{"formula": "Fe3TeO6", "sg": "R3", "xc": "DFT-PBEsol", "calculated band gap [eV]": 0.0}
{"formula": "H2TaNbO6", "sg": "R3", "xc": "DFT-PBEsol", "calculated band gap [eV]": 2.2}
{"formula": "CsCl-type MnHg", "experimental value": "volume = 18.21 Å³/atom (diffraction)", "xc": "DFT-PBE", "volume [Å³/atom]": 18}
{"formula": "tetragonal BaTiO3", "sg": "P4mm", "experimental value": "smallest direct gap = 3.05 eV (298 K, optical absorption)", "xc": "DFT-PBEsol", "calculated smallest direct gap [eV]": 2.231}
{"formula": "TaMo3S8", "sg": "Imm2", "case": "uniaxial strain ∥ [010]: -0.5%", "xc": "PBE+D3(BJ)", "longest distance from Mo to its first shell of neighbours [Å]": 2.410, "mean transverse strain [%]": 0.018}
{"formula": "RuNi2Cu", "sg": "R3m", "xc": "MACE-MPA-0 (machine-learned potential)", "elastic constant C44 [GPa]": 82.01, "Poisson's ratio (Hill average)": 0.309, "longitudinal speed of sound in a polycrystal [km/s]": 5.798, "transverse speed of sound in a polycrystal [km/s]": 3.048, "elastic Debye temperature [K]": 442.1}
{"formula": "h-ScN", "sg": "P6_3/mmc", "experimental value": "ScN (rock-salt, Fm-3m): smallest direct gap = 2.1 eV", "xc": "HSE03", "calculated smallest direct gap [eV]": 2.051}
{"formula": "Ga2AsCl", "sg": "Pmn2_1", "xc": "LAK", "calculated smallest direct gap [eV]": 1.000}
{"formula": "TlGaTi2S6", "sg": "Pmm2", "case": "-1.5% strain along [100], no Poisson relaxation", "xc": "RPBE", "calculated smallest direct gap [eV]": 0.522}
{"formula": "InSc4N5", "sg": "R-3m", "xc": "PET-OMat-S (machine-learned potential)", "bulk modulus [GPa]": 186}
{"formula": "PtNiGe2", "sg": "P21/c", "case": "-3.6% uniaxial strain along [001], other dimensions held", "xc": "DFT-PBEsol", "calculated band gap [eV]": 0.0}
{"formula": "AlYO3", "sg": "P3m1", "case": "at 6 GPa", "experimental value": "AlYO3 (P63/mmc) at ambient pressure: volume = 12.34 Å³/atom (diffraction)", "xc": "PET-OMAD-S+D3(BJ) (machine-learned potential)", "volume [Å³/atom]": 11}
{"formula": "Sn2SSe", "sg": "R-3m", "xc": "MACE-MPA-0 (machine-learned potential)", "lowest optical phonon at the zone centre (negative if imaginary) [cm⁻¹]": 15.15}
{"formula": "SnSiO4", "sg": "P2", "case": "+2.4% biaxial strain in the (100) plane, other dimensions held", "xc": "vdW-DF-cx", "mean electron effective mass [m_e]": 0.49}
{"formula": "HfSiC2", "sg": "R3m", "xc": "DFT (LDA)", "remark": "doubtful: the cell is unstable against strain in DFT", "elastic constant C11 [GPa]": 305.7, "elastic constant C12 [GPa]": 103.7, "elastic constant C13 [GPa]": 106.3, "elastic constant C33 [GPa]": 390.7, "elastic constant C44 [GPa]": -13.03}
{"formula": "NiZnSe2", "sg": "R-3m", "case": "under biaxial strain of -0.8% in the (0001) plane", "xc": "DFT-PBE", "lowest optical phonon at the zone centre (negative if imaginary) [cm⁻¹]": 68.48}
{"formula": "SnMoSe4", "sg": "P3m1", "xc": "r2SCAN+rVV10", "density [g/cm³]": 6.214, "mean distance to the nearest neighbour [Å]": 2.625, "lattice constant a [Å]": 3.624, "lattice constant c [Å]": 12.47, "mean distance from the Se site to its 3 nearest neighbours [Å]": 2.626}
{"formula": "hexagonal La2O3", "sg": "P-3m1", "case": "under biaxial strain of -3% in the (11-20) plane", "experimental value": "unstrained La2O3 (P-3m1): electronic permittivity = 4 (refractive index squared), refractive index = 2", "xc": "DFT (r2SCAN)", "mean electronic relative permittivity": 4.556, "long-wavelength refractive index (mean over directions)": 2.135}
{"formula": "Hf3NbO8", "sg": "I-42m", "case": "uniaxial strain ∥ [001]: -0.5%", "xc": "MACE-MPA-0 (machine-learned potential)", "volume [Å³/atom]": 11}
{"formula": "WHf2SiO8", "sg": "Imm2", "xc": "PET-OMat-S (machine-learned potential)", "volume [Å³/atom]": 11}
{"formula": "Se", "sg": "P3_121", "experimental value": "band gap = 1.74 eV", "xc": "SCAN", "calculated band gap [eV]": 0.7}
{"formula": "Al6Sb5Bi", "sg": "P-4m2", "xc": "DFT (r2SCAN)", "hole mass (harmonic mean over directions) [m_e]": 0.180}
{"formula": "Mg6SSe4Te", "sg": "P3m1", "xc": "HSE03", "calculated band gap [eV]": 2.2}
{"formula": "In2TeSe", "case": "sheet", "xc": "PET-MAD-S 1.6 (machine-learned potential)", "mean in-plane Young's modulus of the sheet [N/m]": 45.48}
{"formula": "MgZn3S4", "sg": "P3m1", "case": "under biaxial strain of -1.5% in the (0001) plane", "xc": "DFT-PBEsol", "lowest optical phonon at the zone centre (negative if imaginary) [cm⁻¹]": 49.19}
{"formula": "Sc4TiN4P", "sg": "Cm", "xc": "DFT-PBEsol", "shortest distance from Sc to its first shell of neighbours [Å]": 2.142, "longest distance from Sc to its first shell of neighbours [Å]": 2.534}
{"formula": "Ta2NbSbO10", "sg": "Pm", "case": "uniaxial strain ∥ [100]: +2%", "xc": "DFT-PBE", "lattice constant a [Å]": 3.971, "lattice constant b [Å]": 3.871, "lattice constant c [Å]": 13.08, "density [g/cm³]": 6.082, "mean distance to the nearest neighbour [Å]": 1.909, "shortest distance from Ta to its first shell of neighbours [Å]": 1.846}
{"formula": "Li2TaNbO6", "sg": "C2", "case": "uniaxial strain ∥ [010]: +3.6%", "xc": "DFT-PBEsol", "lattice constant a [Å]": 4.979, "lattice constant b [Å]": 9.940, "lattice constant c [Å]": 5.042, "density [g/cm³]": 5.195, "mean distance to the nearest neighbour [Å]": 1.970, "shortest distance from Li to its first shell of neighbours [Å]": 2.035}
{"formula": "Rb5MnSi2", "sg": "P6_3/mmc", "xc": "DFT-PBE", "lattice constant a [Å]": 6.301, "lattice constant c [Å]": 20.28}
{"formula": "CuCo", "sg": "P-3m1", "case": "on the lattice of RhCo", "xc": "PW91", "density of states within about 0.4 eV of the Fermi level [states/eV per atom]": 0.774, "largest spin moment on one atom [μB]": 1.707}
{"formula": "Al3CoN", "sg": "R3m", "xc": "DFT (LDA)", "density of states within about 0.2 eV of the Fermi level [states/eV per atom]": 0.738, "largest spin moment on one atom [μB]": 0.002}
{"formula": "Ba3GeO5", "sg": "I4/mcm", "case": "under biaxial strain of +1.5% in the (001) plane", "xc": "HSE06@PBE", "calculated smallest direct gap [eV]": 4.371}